Simulation summary

Q: What does OFR2 give for Ti3Sn in Cmcm?
A: The volume is 18 Å³ per atom.

Task: estimate the PBEsol result for cubic ZnSe2 in Fm-3m.
Answer: volume 21 Å³ per atom

Q: What does PBEsol give for trigonal Cs2MoI3Br3 in P-3m1 ((0001) in-plane biaxial strain of -1%)?
A: The volume is 36 Å³ per atom.

Task: estimate the HSE06 result for tetragonal TaW6Co in P4/mmm.
Answer: volume 16 Å³ per atom

Task: estimate the PBEsol result for B2 ReAl.
Answer: volume 14 Å³ per atom

Q: What does r2SCAN give for monoclinic Mg3Sn3Se2Te4 in C2/m?
A: The volume is 28 Å³ per atom.

Q: What does WC give for trigonal Nb2Co in P-3m1 ((0001) in-plane biaxial strain of -3%)?
A: The volume is 15 Å³ per atom.

Q: What does LDA give for rhombohedral P in R-3m?
A: The volume is 17 Å³ per atom.
In the lab, P (Cmce) shows a volume of 19.03 Å³/atom (293 K, diffraction).